DFT results

GeO4Zr [P4/nbm, #125] / DFT-PBEsol / volume 10.3 Å³ per atom; vs experiment: GeO4Zr (I41/a): volume 10.41 Å³/atom (diffraction)
V-Ni compound VNi2 [I4/mmm, #139] / DFT-PBE / formation energy -0.21 eV per atom
Ga6P2As3Sb [P3m1], on the lattice of In6P2As3Sb / DFT-PBEsol / theoretical band gap 0.00 eV
hafnium zirconium vanadium selenide HfZrVSe6 [P3m1, #156] / PBE+D3(BJ) / lattice constant a 3.621 Å / lattice constant c 17.76 Å / density 6.540 g/cm³ / mean distance to the nearest neighbour 2.617 Å
potassium yttrium fluoride KYF4 [R-3m, #166] / DFT-PBE / density 3.427 g/cm³ / mean distance to the nearest neighbour 2.317 Å / lattice constant a 4.026 Å / lattice constant c 21.12 Å / mean distance from the K site to its 8 nearest neighbours 2.788 Å; vs experiment: KYF4 (phase not stated): density 3.6 g/cm³
tin germanide Sn5Ge11 [P3m1, #156], 1 GPa / DFT-r2SCAN / lattice constant a 4.189 Å / lattice constant c 27.50 Å / density 5.532 g/cm³ / mean distance to the nearest neighbour 2.514 Å / shortest distance from Sn to its first shell of neighbours 2.594 Å / longest distance from Sn to its first shell of neighbours 2.824 Å
AsMn2Na2P [P4mm, #99], magnetic moments reversed on every other (001) plane / DFT-r2SCAN (remark: doubtful: it includes the strain energy of another functional's geometry) / energy relative to the ferromagnetic start 2.25 meV per Mn atom
lanthanum lutetium aluminum oxide La2LuAlO6 [Cm, #8] / HSE06@PBE / theoretical band gap 4.80 eV
Co-Pd-Pt-Ni compound Co2PdPtNi2 [P3m1, #156], +1.6% uniaxial deformation along [0001] / DFT-PBE / magnetic moment 0.93 μB per atom
niobium oxide Nb2O5 [Pmmn, #59] / revTPSS (remark: doubtful: it includes the strain energy of another functional's geometry) / energy relative to the I4/mmm structure -135.4 meV/atom
Na3AsSe4 [P-421c] / HSE06@PBE / theoretical smallest direct gap 1.364 eV
Ge5Si3 [Pmm2, #25], -0.75% uniaxial deformation along [100] / DFT (LDA) (remark: doubtful: the k-points may have missed a band edge, or a crossing of bands) / theoretical band gap 0.48 eV